DFT results

| Crystal | Space group | Case | Theory | Remark | Result | lab value |
|---|---|---|---|---|---|---|
| MnMo2Se4 | C2/m | - | DFT-HSE06 | - | calculated band gap 1.1 eV | - |
| Ni12Fe3Ta | P4/mmm, tetragonal | - | DFT-r2SCAN | - | calculated band gap 0.0 eV | - |
| BaSe2S(001) surface | P-421m, tetragonal | - | DFT-r2SCAN | - | E_surf 0.4 J/m2 | - |
| RhZn8GaSi6Sb16 | I-4 | no spin | HSEsol | - | calculated band gap 0.2 eV | - |
| Ti3CaO | Cmcm, orthorhombic | - | DFT-r2SCAN | - | shear elastic modulus 42 GPa; Young's modulus E 105 GPa | - |
| Zn2SrP2 | P-3m1, trigonal | - | HSE06+D3 | - | calculated direct band gap 1.89 eV; bandgap calculated with spin–orbit coupling (SOC) 1.43 eV; density 4.74 g/cm^3; E_hull (compound itself excluded from the hull) -109 meV/atom | smallest direct gap 1.89 eV (powder, diffuse reflectance), band gap 1.7 eV (powder, diffuse reflectance) |
| ZrSr6O8 | Fm-3m, cubic | - | DFT-r2SCAN | - | density 4.74 g/cm^3; E_hull (compound itself excluded from the hull) 19 meV/atom; energy of cohesion 5.77 eV per atom | - |
| Sr2CoTeO6 | P21/c | - | r2SCAN+U | - | largest local moment 2.61 μB; saturation magnetisation μ_0M_s 0.00 T; energy by which FM order is favored over the best competing order -13 meV per magnetic atom | ordered moment 2.25 μB (for Co, 4 K, neutron powder diffraction) |
| BaZn(CO3)F2 | P63/m | - | DFT-r2SCAN | - | depth of the hole polaron level 2.22 eV; self-trapping energy E_ST of a hole 1.042 eV | - |
| wadeite-type SnRb2Si3O9 | - | - | r2SCAN+rVV10 | - | heat of formation -2.7 eV per atom | - |
| Ni7Ge4 | Cmcm, orthorhombic | - | DFT-r2SCAN | - | net magnetic moment μ 0.0 μB per atom | - |
| SrSiF6 | R-3 | - | HSEsol | - | net magnetic moment μ 0.0 μB per atom | - |
| Tb4Ru3Cu | P4/mmm | - | DFT-r2SCAN | - | shear elastic modulus 47 GPa; Young's modulus E 124 GPa | - |
| cubic Zr3N4(411) surface | - | - | DFT-r2SCAN | may be polar | E_surf 2.2 J/m2 | - |
| Zn2Rh3Sr(11-21) surface | P6/mmm, hexagonal | - | r2SCAN+rVV10 | - | work function Φ 4.0 eV | - |
| Zr2LuN3 | P-3m1, trigonal | - | DFT-r2SCAN | - | net magnetic moment μ 0.0 μB per atom | - |
| SnS2 | Fd-3m | - | r2SCANh | - | net magnetic moment μ 0.0 μB per atom | - |
| AlNiTa4(100) surface | P4/mcc, tetragonal | NM calculation | DFT-r2SCAN | - | work function Φ 4.3 eV | - |
| Ce4CaNa4Rb7F24 | P1, triclinic | - | r2SCAN+U | - | density 3.95 g/cm^3; E_hull (compound itself excluded from the hull) 80 meV/atom | - |
| ScPtAl | Pnma | - | DFT-r2SCAN | - | heat of formation -1.2 eV per atom | - |
| Fe2CoB2 | Cmmm | (131) surface | DFT-r2SCAN | - | work function Φ 4.4 eV | - |
| Y4PbTe3 | I4/mmm, tetragonal | - | r2SCAN+rVV10 | 93% if the elements aren't told apart | proportion of the equilibrium particle surface occupied by the dominant facet type 61 % | - |
| Ru2TiHf(103) surface | P4/mmm, tetragonal | - | DFT-r2SCAN | - | E_surf 2.8 J/m2 | - |
| GaLuO3 | P63/mmc, hexagonal | - | DFT-r2SCAN | - | net magnetic moment μ 0.0 μB per atom | - |